Calculated properties

## β-HgS (space group F-43m)
PET-OMat-S (machine-learned potential) results
Hill-averaged shear modulus G_H: 17.30 GPa
Hill Young's modulus E_H: 46.22 GPa
elastic modulus C11: 59.61 GPa
elastic modulus C12: 40.70 GPa
elastic modulus C44: 25.90 GPa
VRH Poisson's ratio: 0.336
measured: C11 81.3 GPa (cubic), C12 62.2 GPa (β, 300 K), C44 26.4 GPa (β, 300 K)

## Al7Cu4Ru (space group Pmmm)
LDA results
N(E) within ~0.4 eV of E_F: 0.376 states/eV per atom

## Al3Ga3AsSb5 (space group P3m1)
GGA-PBE results
mean atomic volume: 29 Å³ per atom

## ZnCdMgO3 (space group Cm), under 4 GPa
MACE-MPA-0 (machine-learned potential) results
mean atomic volume: 13 Å³ per atom

## AlAgSeS (space group I212121)
GGA-PBEsol results
mean atomic volume: 22 Å³ per atom

## ScCu2InO4 (space group P-3m1)
r²SCAN results
remark: without LO-TO splitting
highest optical phonon frequency at Γ: 737 1/cm

## WO3 (space group Cmcm), uniaxial [100] strain of -2%
r²SCAN results
lowest optical-branch frequency at the BZ center (negative for an imaginary mode): -44.50 1/cm

## Pb2LaNbO6 (space group Pmm2)
GGA-PBEsol results
calculated bandgap: 1.8 eV

## Ge2SbGaTe5 (space group P3m1), ordered P3m1 structure with 40% unlike-atom pairs
rev-vdW-DF2 results
unit-cell parameter a: 4.176 Å
c: 17.07 Å
density: 6.280 g/cc
average nearest-neighbor distance: 2.899 Å

## Ta2BaLi2O7 (space group I4/mmm), uniaxial [110] strain of +1.5%
GGA-PBEsol results
energy relative to the unstrained structure: 1.995 meV atom⁻¹
uniaxial stress (tension positive): 3.675 GPa

## Nb2TaZrN4 (space group P3m1)
r²SCAN results
mean atomic volume: 11 Å³ per atom

## SnGaScMgN4 (space group Pm)
PET-OMat-S (machine-learned potential) results
Hill-averaged shear modulus G_H: 58.98 GPa
Hill Young's modulus E_H: 153.6 GPa

## ordered Ge0.25Si0.75 (space group P-4m2), under biaxial strain of -1.5% in the (100) plane
GGA-PBEsol results
mean atomic volume: 20 Å³ per atom

## TaNa3S4 (space group P-43m)
HSE06@PBE results
calculated bandgap: 4.4 eV

## zincblende GaN (space group F-43m)
PBE+D3 results
longitudinal wave velocity of the polycrystalline aggregate: 7.263 km s⁻¹
transverse elastic wave velocity in the polycrystal: 4.152 km s⁻¹
Debye characteristic temperature from elastic data: 604.8 K
measured: GaN (P63mc): transverse speed of sound 4.444 km/s (single crystal, average of measured single-crystal elastic constants); GaN (wurtzite, P63mc): longitudinal speed of sound 8 km/s, Debye temperature 600 K

## CaF2 (space group Fm-3m)
PET-OMat-S (machine-learned potential) results
mean atomic volume: 14 Å³ per atom
measured: volume 13.50 Å³/atom (100 K, diffraction)

## Nb4CN3 (space group P3m1), ordered P3m1 structure with 25% unlike-atom pairs
LDA results
N(E) within ~0.4 eV of E_F: 0.397 states/eV per atom
energy per atom referenced to the P-6m2 atomic arrangement: -27.83 meV atom⁻¹

## Cd2TeSe (space group P-4m2), -4.5% biaxial strain in the (001) plane
CHGNet 0.3.0 (machine-learned potential) results
energy relative to the unstrained structure: 6.021 meV atom⁻¹
average in-plane stress (tensile positive): -0.628 GPa

## InS, 2D form, using the InSe cell parameters
PBE0@PBE results
calculated bandgap: 2.7 eV

## ordered Sr0.5Ca1.5ZnN2 (space group Amm2), under biaxial strain of +1.5% in the (001) plane
r²SCAN results
longest Sr–neighbour distance in the first coordination sphere: 2.633 Å
ε_⊥ (normal to the (001) plane): -0.578 %

## Bi2Te3 (space group R-3m), under biaxial strain of -2.25% in the (0001) plane
PBE+D3(BJ) results
mean atomic volume: 33 Å³ per atom
measured: unstrained Bi2Te3 (R-3m): volume 33.95 Å³/atom (diffraction)

## ordered Cd0.5Mg0.5Se (space group P3m1)
PET-OMat-S (machine-learned potential) results
lowest optical-branch frequency at the BZ center (negative for an imaginary mode): 46.78 1/cm

## SnMgO2 (space group P4mm)
revPBE+D3 results
mean atomic volume: 17 Å³ per atom

## Sn2BiAu (space group P-3m1)
PET-MAD-S 1.6 (machine-learned potential) results
lowest optical-branch frequency at the BZ center (negative for an imaginary mode): 33.93 1/cm